First-principles data

Crystal & Symmetry & System & Method & Remark & Result & experiment \\
\hline
CaGe$_{2}$Ni & Cmcm & - & G₀W₀@r2SCAN & - & lifetime of electrons at 2 eV by G0W0 7.4 fs; inelastic mean free path of electrons at 2 eV by G0W0 5.0 nm; inelastic mean free path of electrons at 5 eV by G0W0 1.1 nm; lifetime of holes at 2 eV by G0W0 5.2 fs; inelastic mean free path of holes at 2 eV by G0W0 0.7 nm & - \\
GeK$_{2}$Se$_{3}$ & P$\bar{1}$ & - & DD-RSH-CAM with spin-orbit coupling & - & computed band gap 3.59 eV & - \\
Cu$_{2}$Se$_{2}$SiTe$_{2}$Zn & C2 & - & hybrid DFT (HSE06) & - & computed least direct gap 1.39 eV; density 5.46 g/cm³; energy above competing phases 16 meV/atom & - \\
BiMnO$_{3}$ (bismuth manganite) & Pnma & - & r2SCAN+U & - & largest atomic moment 3.41 μB; magnetisation 0.77 T; lead of parallel spins over the best other order 22 meV per magnetic atom & BiMnO3 (monoclinic perovskite, C2): ordered moment = 3.2 μB (for Mn, 20 K, neutron powder diffraction); BiMnO3 (phase not stated): saturation moment per atom = 0.72 μB (bulk, low temperature, per perovskite unit cell) \\
Al$_{12}$Mo & Im$\bar{3}$ & - & DFT-PBEsol & - & formation energy -0.11 eV/atom & - \\
Cu$_{4}$Te$_{4}$Ti & P$\bar{4}$3m & temperature: 300 & r2SCAN+rVV10 & - & lattice thermal conductivity in its best direction at 300 K by the Boltzmann equation in r2SCAN 5.24 W/(m K); mean lattice thermal conductivity with one isotope of each element at 300 K by the Boltzmann equation in r2SCAN 5.30 W/(m K); share of the heat-carrying phonons' scattering that is by four-phonon collisions in r2SCAN with dispersion forces at 300 K 12.9 %; free path beyond which half of the heat is carried at 300 K by the Boltzmann equation in r2SCAN 123.9 nm; lattice thermal conductivity along a at 300 K by the Boltzmann equation in r2SCAN 5.24 W/(m K); lattice thermal conductivity along b at 300 K by the Boltzmann equation in r2SCAN 5.24 W/(m K) & - \\
ScTe$_{4}$Y$_{2}$ & C2/m & - & DFT (r2SCAN) & only rough, in a semimetal & ratio of the second-greatest to the greatest of the three principal plasma energies 0.55 & - \\
AlPRb & C2/m & - & hybrid DFT (HSE06) & - & computed least direct gap 1.61 eV & - \\
rock-salt scandium monosulfide & - & - & DFT (r2SCAN) & - & resistivity at 300 K of a square wire 8 nm wide in r2SCAN, with any correction for spin-orbit coupling 38.2 μΩ cm; Drude lifetime of the electrons at 300 K in r2SCAN, with any correction for spin-orbit coupling 3.4 fs; phonon-limited resistivity at 77 K by Ziman's formula in r2SCAN, with any correction for spin-orbit coupling 5.37 μΩ cm; plasma energy in r2SCAN, with any correction for spin-orbit coupling 6.70 eV; rise of the phonon-limited resistivity with temperature at 300 K in r2SCAN, with any correction for spin-orbit coupling 0.358 % per K; ratio of the highest to the lowest resistivity by direction in r2SCAN, with any correction for spin-orbit coupling 1.00 & - \\
ordered MgTe$_{0.75}$Se$_{0.25}$ & P$\bar{4}$3m & - & r2SCAN+rVV10 & - & net magnetic moment 0.00 μB/atom & - \\
cubic lanthanum oxide & - & - & hybrid DFT (HSE06) & - & lattice thermal conductivity in its best direction at 300 K by the Boltzmann equation in HSE06 6.37 W/(m K) & - \\
Nb5Te2 & I4/mmm & - & DFT (r2SCAN) & - & ratio of the second-greatest to the greatest of the three principal plasma energies 1; share of sunlight that a flat surface absorbs 43 %; transmittance of daylight through a film 10 nm thick 23 %; plasmonic quality −ε1/ε2 at 633 nm 0.04; reflectance at 633 nm 55 %; contrast of the reflectance between polarisations at 633 nm 14 points & - \\
Mg2Ga2TeS4 & P-3m1 & - & r2SCAN+rVV10 & - & net magnetic moment 0.00 μB/atom & - \\
D019 Fe$_{3}$Sn & - & - & DFT (r2SCAN) & - & density 8.39 g/cm³; energy above competing phases 64 meV/atom; cohesive energy 4.25 eV/atom; states at Fermi level 0.56 per eV per atom & - \\
Hg4TeSe3 & Pmn21 & - & Meep, on r2SCAN+rVV10 & - & wire-grid extinction ratio at 248 nm 15.6 dB; wire-grid transmittance at 248 nm 47 % & - \\
MgZn4Te5 & I-4m2 & - & r2SCAN+rVV10 & - & lattice thermal conductivity in its best direction at 300 K by the Boltzmann equation in r2SCAN 13.62 W/(m K) & - \\
IrO$_{12}$Sc$_{6}$ & R$\bar{3}$ & - & Boltzmann equation in r2SCAN & - & share of the lattice thermal conductivity that is tunnelling between modes at 300 K by the Boltzmann equation in r2SCAN 11.63 %; mean width of the phonons, as a share of their frequency, at 300 K by the Boltzmann equation in r2SCAN 2.25 % & - \\
Pt$_{12}$Si$_{5}$ & I4/m & - & DFT (r2SCAN) & - & ratio of the second-greatest to the greatest of the three principal plasma energies 1; share of sunlight that a flat surface absorbs 44 %; transmittance of daylight through a film 10 nm thick 23 %; plasmonic quality −ε1/ε2 at 633 nm 0.01; reflectance at 633 nm 56 %; contrast of the reflectance between polarisations at 633 nm 1 points & - \\
ZnAlSbTe & Pmc21 & temperature: 300 & DFT (r2SCAN) & - & lattice thermal conductivity in its best direction at 300 K by the Boltzmann equation in r2SCAN 13.04 W/(m K); mean lattice thermal conductivity with one isotope of each element at 300 K by the Boltzmann equation in r2SCAN 12.62 W/(m K); share of the heat-carrying phonons' scattering that is by four-phonon collisions at 300 K by the Boltzmann equation in r2SCAN 13.0 %; free path beyond which half of the heat is carried at 300 K by the Boltzmann equation in r2SCAN 175.9 nm; lattice thermal conductivity along a at 300 K by the Boltzmann equation in r2SCAN 13.04 W/(m K); lattice thermal conductivity along b at 300 K by the Boltzmann equation in r2SCAN 11.92 W/(m K) & - \\
chalcopyrite silver gallium telluride & - & - & r2SCAN+rVV10 & - & density 5.96 g/cm³; energy above competing phases -25 meV/atom; cohesive energy 3.10 eV/atom & density = 6.05 g/cm³ (chalcopyrite, X-ray), cohesive energy = 2.81 eV per atom (heat of atomization) \\
SrV$_{2}$O$_{6}$ (strontium metavanadate) & Pnma & - & DFT (r2SCAN) & - & volume 12.5 Å³/atom & volume = 12.49 Å³/atom (diffraction) \\
MnFe2Co & F-43m & - & DFT (r2SCAN) & - & volume 12.0 Å³/atom & - \\
AcRh$_{2}$Sn$_{2}$ & P4/nmm & - & DFT (r2SCAN) & - & density 9.82 g/cm³; energy above competing phases -49 meV/atom; cohesive energy 4.98 eV/atom; states at Fermi level 0.69 per eV per atom & - \\
anorpiment (arsenic trisulfide) & P$\bar{1}$ & - & perturbation theory (r2SCAN) & - & electronic permittivity, as AMSET was given it 6.3 & - \\
Sb$_{3}$SeTh$_{2}$ & P4mm & - & DFT (r2SCAN) & - & spin polarisation of the current, negative for the minority spin 0.00 %; lowest plasma frequency of any direction 0.88 eV; highest plasma frequency of any direction 5.58 eV; resistivity times mean free path 25.0 10⁻¹⁶ Ω m²; resistivity times mean free path, along the best axis 17.1 10⁻¹⁶ Ω m²; resistivity times mean free path, along the worst axis 328.1 10⁻¹⁶ Ω m² & - \\
ordered Mg$_{0.8}$Zn$_{0.2}$Te (11$\bar{2}$3) surface & R3m & - & r2SCAN+rVV10 & - & surface energy 0.54 J/m2 & - \\
Ho2V2C3 & C2/m & (001) surface & DFT (r2SCAN) & - & work function 3.99 eV & - \\
Al$_{6}$C$_{3}$N$_{2}$ & R$\bar{3}$m & - & DFT (r2SCAN) & - & density 3.04 g/cm³; energy above competing phases 101 meV/atom; cohesive energy 5.54 eV/atom; states at Fermi level 0.05 per eV per atom & density = 3.076 g/cm³ (X-ray density, X-ray diffraction) \\
BiTeCl & P63mc & - & HSE06+D3 & - & volume 31.2 Å³/atom & - \\
C$_{4}$Nb$_{4}$Ta & I4/m & - & r2SCAN+rVV10 & - & bulk modulus 269 GPa & - \\
Mn3Fe4(PO4)6 & P-1 & - & r2SCAN+U & - & shear modulus 35.6 GPa; Young's modulus 94.8 GPa & - \\
rock-salt scandium monocarbide & Fm$\bar{3}$m & - & r2SCAN, with independent particles & - & film's extinction coefficient k at 193 nm 1.74; film's refractive index n at 193 nm 1.81; thickness for an optical density of 3 at 193 nm 61 nm & - \\